According to PET-OMat-S (machine-learned potential), MgCdZn₂O₄ (Amm2) (+2.25% shear strain between [001] and [010]) has an energy relative to the unstrained structure of 0.469 meV per atom and a stress in shear of 0.437 GPa.

At the MACE-MPA-0 (machine-learned potential) level, zinc-blende GaAs (F-43m) (+2% biaxial strain in the (110) plane) shows an energy relative to the unstrained structure of 7.277 meV per atom and a mean in-plane stress (negative in compression) of 2.385 GPa.

At the r²SCAN level, TaN (P6₃/mmc) shows a length of lattice vector a of 2.907 angstrom, a c of 5.901 angstrom, a density ρ of 14.99 g/cm^3 and a nearest-neighbor distance averaged over all atoms of 2.235 angstrom. Experiment gives TaN (P63/mmc) a = 3.048, c = 4.918 Å (diffraction). Experiment gives TaN (hexagonal, P-62m) a density of 14.36 g/cm³ (theoretical density).

At the revPBE level, BaCaCd2O4 (P4/mmm) shows a density of states N(E) averaged over approximately EF ± 0.2 eV of 0.095 states/eV per atom.

At the GGA-PBEsol level, K₅AgS₃ (P6̄2m) (-3% biaxial strain in the (0001) plane) shows a length of lattice vector a of 8.208 angstrom, a c of 4.653 angstrom, a density ρ of 2.444 g/cm^3, a nearest-neighbor distance averaged over all atoms of 2.814 angstrom, a minimum first-shell distance around K of 2.896 angstrom and a distance from K to its farthest first-shell neighbor of 3.317 angstrom.

At the GGA-PBE level, ordered In₀.₇₅Ga₀.₂₅Sb (P4̄3m) (remark: doubtful) shows a Voigt–Reuss–Hill shear modulus of 18.27 GPa, a Young's modulus E in the Hill approximation of 47.32 GPa, a C11 of 55.65 GPa, a C12 of 29.77 GPa, a C44 of 23.03 GPa and a Poisson's ratio (Voigt–Reuss–Hill average) of 0.295.

According to HSE06@PBE, Rb₄SeS₄ (P4̄3m) has a calculated energy gap of 1.9 eV.

According to GGA-PBEsol, CuMn2BiSe4 (Cm) has an average electron effective mass of 0.89 m_e.